First-principles data

ordered Mg0.25Cd0.25Zn0.5Se (space group Pm) by rSCAN => calculated largest spacing between adjacent energy levels near the Fermi level 1.705 eV, calculated highest occupied to lowest unoccupied eigenvalue gap 1.705 eV
ordered In0.5Ga0.5S0.5Se0.5 (space group P-6m2), neutral S vacancy defect, 32 atoms/cell by HSE => calculated largest spacing between adjacent energy levels near the Fermi level 0.960 eV, calculated highest occupied to lowest unoccupied eigenvalue gap 0.960 eV
AlGaLaO6Y (space group R3) by HSE06@PBE => calculated largest spacing between adjacent energy levels near the Fermi level 6.223 eV, calculated highest occupied to lowest unoccupied eigenvalue gap 6.223 eV
chalcopyrite copper gallium ditelluride, neutral Te interstitial, 32 atoms/cell by r2SCANh => calculated largest spacing between adjacent energy levels near the Fermi level 1.115 eV, calculated highest occupied to lowest unoccupied eigenvalue gap 1.115 eV; vs measured: CuGaTe2 (I-42d): band gap 1.24 eV (300 K, p-type)
AlMgO4Sc (space group R3m), Sn dopant on an Al site, at a (0001) biaxial strain of +0.5% (ordered structure's axes), site fraction 1/4 by PBE0 => calculated largest spacing between adjacent energy levels near the Fermi level 3.409 eV, calculated highest occupied to lowest unoccupied eigenvalue gap 0.000 eV
silver manganese phosphate (space group P-1), Sn dopant on a P site (site 1 of 2), 1/4 substitution by TPSS (remark: doubtful) => calculated largest spacing between adjacent energy levels near the Fermi level 0.201 eV
Al4P3As (space group Cm) by HSE06@PBE => calculated largest spacing between adjacent energy levels near the Fermi level 2.187 eV, calculated highest occupied to lowest unoccupied eigenvalue gap 2.187 eV
ordered Sn0.5Ge0.5O2 (space group P-42_1m), neutral Sn vacancy defect, 24 atoms/cell by RPBE => calculated largest spacing between adjacent energy levels near the Fermi level 0.984 eV, calculated highest occupied to lowest unoccupied eigenvalue gap 0.000 eV
HfTi3O8 (space group Immm), neutral Ti vacancy (site 2 of 2), 36-atom cell by PBE+U (remark: doubtful: the moment doesn't fit the electron count, so bands are partly filled on this k-mesh) => calculated largest spacing between adjacent energy levels near the Fermi level 1.401 eV, calculated highest occupied to lowest unoccupied eigenvalue gap 0.000 eV
ordered In0.6Al0.4P0.2As0.8 (space group Cm), Cd dopant on an Al site (site 2 of 2), 1/6 substitution by GGA-PBE => calculated largest spacing between adjacent energy levels near the Fermi level 0.477 eV, calculated highest occupied to lowest unoccupied eigenvalue gap 0.000 eV
elemental silicon by PW91 => calculated largest spacing between adjacent energy levels near the Fermi level 0.596 eV, calculated highest occupied to lowest unoccupied eigenvalue gap 0.596 eV; vs measured: band gap 1.11 eV (diamond structure)
InGa3P4 (space group R3m), Si substituting for Ga (site 3 of 3), under +3% of biaxial strain in the (0001) plane ({111} on the underlying cubic axes), 1 in 12 by GGA-PBEsol => calculated largest spacing between adjacent energy levels near the Fermi level 0.472 eV, calculated highest occupied to lowest unoccupied eigenvalue gap 0.000 eV
Al3N6Sc2Y (space group Cm) by HSE => calculated largest spacing between adjacent energy levels near the Fermi level 2.077 eV, calculated highest occupied to lowest unoccupied eigenvalue gap 2.077 eV
GaAlNP (space group P3m1), Pb substituting for Ga, 25% Pb by GGA-PBEsol => calculated largest spacing between adjacent energy levels near the Fermi level 0.813 eV, calculated highest occupied to lowest unoccupied eigenvalue gap 0.000 eV
MoSSe (space group P-6m2), neutral antisite Mo on the S sublattice, biaxial ε∥ = +2% on (0001), 24 atoms/cell by HSE06@PBE (remark: doubtful: the step to a band edge, which was taken from another method's bands, may not hold here) => calculated largest spacing between adjacent energy levels near the Fermi level 0.629 eV, calculated highest occupied to lowest unoccupied eigenvalue gap 0.629 eV; vs measured: MoSSe (P3m1): optical gap 1.68 eV (film, 1 layer, photoluminescence)
cobalt sulfoantimonide (space group P2_13), neutral antisite S on the Sb sublattice, 24 atoms/cell by r²SCAN => calculated largest spacing between adjacent energy levels near the Fermi level 0.586 eV, calculated highest occupied to lowest unoccupied eigenvalue gap 0.000 eV; vs measured: undoped CoSbS (Pbca): band gap 0.69 eV (polycrystal, Arrhenius slope of the intrinsic resistivity above 700 K)